Computed values

As measured, CoGe2 (phase not stated) has a band gap of 0 eV (metallic, no gap).
Q: What does HSEsol give for CoGe₂ (C2/m)?
A: The calculated band gap is 0.00 eV.

Task: estimate the DFT (PBEsol) result for ordered CoAl₀.₅In₀.₅ (P-3m1) (on the lattice of Rh2AlIn).
Answer: calculated band gap 0.00 eV

Q: What does DD-RSH-CAM give for Mg₆S₅Se (C2/m)?
A: The calculated band gap is 3.89 eV.

Task: estimate the SCAN+rVV10 result for CaPb₂Te₃ (P-3m1) (on the lattice of SrPb2Te3).
Answer: calculated band gap 1.35 eV

Q: What does hybrid DFT (HSE06) give for ordered Al₀.₇₅Ga₀.₂₅O (C2) (+2% biaxial strain in the (001) plane, other dimensions held)?
A: The calculated band gap is 3.37 eV.

Q: What does DFT (PBEsol) give for FeN (I4/mmm)?
A: The calculated band gap is 0.00 eV.

When O4Sn3 (P21/c) is measured, the band gap is 2.61 eV (nanostructure, diffuse reflectance).
Q: What does hybrid DFT (HSE06) give for O₄Sn₃ (P2₁/c) (+3% biaxial strain in the (100) plane)?
A: The calculated band gap is 2.64 eV.

Q: What does DFT (PBEsol) give for ordered Al₂S₀.₅Se₂.₅ (C2/m) (remark: doubtful: the gap is so narrow that the bands may be crossed or inverted)?
A: The calculated band gap is 0.09 eV.

Measurements on unstrained Rh (Fm-3m) find a band gap of 0 eV (a metal, no gap).
Task: estimate the hybrid DFT (HSE06) result for Rh (Fm-3m) (+1% biaxial strain in the (110) plane).
Answer: calculated band gap 0.00 eV

Task: estimate the HSE06+D3(BJ) result for C8H16N2O8S2 (P-1) (at 4 GPa).
Answer: calculated band gap 4.42 eV

Q: What does r2SCAN-L give for C5H5ClIN (P21/m) (-2.25% uniaxial strain along [001], other dimensions held)?
A: The calculated band gap is 2.13 eV.

Task: estimate the DFT (r2SCAN) result for C₄H₁₀Se (P1) (+1% biaxial strain in the (010) plane).
Answer: calculated band gap 3.95 eV

Task: estimate the PBEsol+D3(BJ) result for Be₃Pb₃S₂Se₄ (Cm) (+0.75% uniaxial strain along [010]).
Answer: calculated band gap 0.60 eV

Q: What does DFT (r2SCAN) give for CaMgPt₄ (F-43m) (on the lattice of CaMgNi4)?
A: The calculated band gap is 0.00 eV.

Q: What does r2SCAN+SOC give for AuC₂GeHf₄ (P-6m2) (+3% biaxial strain in the (0001) plane)?
A: The calculated band gap is 0.00 eV.

Q: What does hybrid DFT (HSE06) give for In₃NaSb₂Te₂ (P-4m2) (on the lattice of AgIn3Sb2Te2)?
A: The calculated band gap is 1.11 eV.